Compound & Space group & experiment & Method & Remark & Result \\
\hline
Ca2(SO3)2·H2O & Pbcn & - & DFT (r2SCAN) & - & electronic permittivity 2.68; ionic permittivity 4.36; refractive index 1.64; birefringence 0.036; reflectance below the gap 0.058; electronic polarisability 14.5 Å³ per formula unit \\
Ca2Si & Fm-3m & Ca2Si (Pnma): refractive index 3.53 (film, transmission and reflection spectra) & hybrid DFT (HSE06) & - & electronic permittivity 9.27; refractive index 3.04; birefringence 0.000; reflectance below the gap 0.255; electronic polarisability 16.1 Å³ per formula unit \\
Cs3IO5 & Cmcm & - & hybrid DFT (HSE06) & - & electronic permittivity 2.82; refractive index 1.68; birefringence 0.046; reflectance below the gap 0.064; electronic polarisability 18.0 Å³ per formula unit \\
rocksalt YN & Fm-3m & - & DFT (r2SCAN) & - & electronic permittivity 9.56; ionic permittivity 69.4; refractive index 3.09; birefringence 0.000; reflectance below the gap 0.261; electronic polarisability 5.19 Å³ per formula unit \\
PdSnF6 & R-3 & - & r2SCAN and HSE06 & - & electronic permittivity 2.42; ionic permittivity 2.72; refractive index 1.56; birefringence 0.033; reflectance below the gap 0.047; electronic polarisability 8.67 Å³ per formula unit \\
AgVO2(SeO3) & Pbcm & - & DFT (r2SCAN) & has imaginary modes & electronic permittivity 5.33; refractive index 2.31; birefringence 0.610; reflectance below the gap 0.156; electronic polarisability 15.4 Å³ per formula unit; highest polar longitudinal frequency 1017 cm-1 \\
Ba2YCoO5 & P21/c & - & hybrid DFT (HSE06) & - & electronic permittivity 4.00; refractive index 2.00; birefringence 0.083; reflectance below the gap 0.111; electronic polarisability 17.8 Å³ per formula unit \\
lanthanum bismuth sulfide LaBiS3 & P21/m & - & hybrid DFT (HSE06) & - & electronic permittivity 8.55; refractive index 2.92; birefringence 0.228; reflectance below the gap 0.240; electronic polarisability 22.2 Å³ per formula unit \\